crystal & method & calculated band gap [eV] & observed \\
\hline
double perovskite strontium yttrium tantalate & HSE & 5.5 & band gap 4.7 eV (powder, diffuse reflectance) \\